DFT results

r²SCAN predicts that CaMg2N2 (P-3m1) (-2.25% uniaxial strain along [0001]) has a volume per atom of 12.9 Å^3/atom.
In experiments on unstrained SrZnO2 (Pnma), the volume is 13.90 Å³/atom (diffraction). r²SCAN+D4 gives SrZnO2 (R-3m) (-2% biaxial strain in the (10-10) plane) a volume per atom of 18.2 Å^3/atom.
HSE predicts that A15 Mo$_3$Ir (+2% uniaxial strain along [111]) has a volume per atom of 15.2 Å^3/atom.
rev-vdW-DF2 gives HfSnS$_4$ (C2/c, monoclinic) a volume per atom of 22.7 Å^3/atom.